| compound | symmetry | method | volume [Å³/atom] | experimental value |
|---|---|---|---|---|
| tetragonal GaAgS$_{2}$ | - | PET-OMat-S (machine-learned potential) | 22.1 | volume = 21.15 Å³/atom (diffraction) |
| trigonal Ta$_{6}$CN$_{2}$ | No. 149 | r2SCAN meta-GGA | 13.4 | - |
| chalcopyrite ZnSiP$_{2}$ | No. 122 | DFT (PBE) | 19.3 | - |
| ordered Ba0.5Ca0.5TiO3 | P4/mmm, #123 | MACE-MPA-0 (machine-learned potential) | 12.4 | - |